| Formula | Space group | System | Functional | Remark | Result | experiment |
|---|---|---|---|---|---|---|
| Sr2NiAuAl4 | Amm2 | -3% (001) biaxial strain | r²SCAN | - | d_max from Al to its first coordination shell 2.954 Å; (001) out-of-plane strain 2.150 % | - |
| Bi-IV | - | -3% uniaxial strain parallel to [010] | HSEsol | - | DOS near EF (about ±0.2 eV) 0.492 states/eV per atom; σ_uniaxial (tensile > 0) -1.760 GPa | - |
| ordered GaAs0.2Sb0.8 | I-4 | +0.75% (110) biaxial strain | HSE | - | lattice parameter c 6.088 Å; density 5.429 g/cm^3; average nearest-neighbor distance 2.572 Å; shortest Ga nearest-neighbour distance 2.490 Å; d_max from Ga to its first coordination shell 2.672 Å; (110) out-of-plane strain -0.470 % | - |
| H6VO3F3 | R3m | at 3 GPa | v2-sregTM | - | computed energy gap 1.16 eV | - |
| HfSn2PtS8 | P2/m | - | M08-SO | - | computed energy gap 3.74 eV | - |
| W3Co2Al3 | P-62m | - | HISS | - | computed energy gap 0.00 eV | - |
| IrAlO4 | P-42_1m | - | MACE-MPA-0 (machine-learned potential) | - | cell volume per atom 10.1 A^3/atom | - |
| TiCu3 | Pmmn | - | HSE | doubtful: it includes the strain energy of another functional's geometry | E_form -0.01 eV/atom | - |
| o-HfO2 | Pca2_1 | -0.75% uniaxial strain parallel to [001] | GGA-PBEsol | - | cell volume per atom 11.0 A^3/atom | unstrained HfO2 (P21/c): volume 11.53 Å³/atom (diffraction) |
| Ni3Fe | Pmmm | - | GGA-PBEsol | - | DOS near EF (about ±0.2 eV) 1.024 states/eV per atom; average Fermi velocity 2.675 10⁵ m/s; spin polarisation near the Fermi level -66.53 %; Voigt–Reuss–Hill shear modulus 106.1 GPa; Hill-averaged Young's modulus 274.8 GPa; max. atomic spin moment ms 2.683 μ_B | Ni3Fe (Pm-3m): ordered moment 2.97 μB (for Fe, neutron diffraction) |
| Sc5Ag4Al | P4/mmm | - | r²SCAN+SOC | - | E_form -0.33 eV/atom | - |
| PtNi3S6 | R32 | - | HSE | - | computed energy gap 0.00 eV | - |
| Pb3Sb2O8 | C2/m | - | rev-vdW-DF2 | - | electron band mass 0.38 m_e | - |
| ordered Mg0.5Cd0.5 | Pmma | - | MACE-MPA-0 (machine-learned potential) | - | bulk modulus K 39 GPa | - |
| ordered Sn0.25Si0.75Se2 | C2 | - | HSE | - | computed minimum vertical band gap 2.678 eV | - |
| β-FeSi2 | - | under 4 GPa | HSE | - | d_max from Fe to its first coordination shell 2.397 Å; volume strain εV -1.864 % | - |
| BaCu2O2 | I4_1/amd | - | r²SCAN | - | computed energy gap 1.65 eV | - |
| Ca2GeS3 | C2/c | - | rSCAN | doubtful: it includes the strain energy of another functional's geometry | E_form -1.67 eV/atom | - |
| Nb3VCr2Co2 | Pmm2 | - | HSE12s | doubtful: it includes the strain energy of another functional's geometry | ΔE relative to the I4mm configuration -29.23 meV/atom | - |
| MgAgAlSe3 | Cm | -3% [010] uniaxial strain, lateral dimensions fixed | GW (G0W0@HSE06) | - | computed minimum vertical band gap 2.536 eV | - |
| Au3Cd | I4/mmm | - | SCAN | - | DOS near EF (about ±0.2 eV) 0.280 states/eV per atom; average Fermi velocity 13.58 10⁵ m/s | - |
| KCoF3 | P4/mmm | - | SevenNet-l3i5 (machine-learned potential) | - | cell volume per atom 13.7 A^3/atom | KCoF3 (Pm-3m): volume 13.49 Å³/atom (diffraction) |
| LiSb3O8 | P2_1/c | - | r²SCAN | - | mean first-shell distance ⟨R⟩ for the Sb site 1.991 Å | - |
| Ni2Cu4Al | R3m | - | EAM (force field) | without LO-TO splitting | maximum zone-center phonon frequency (no LO-TO splitting) 293 cm⁻¹ | - |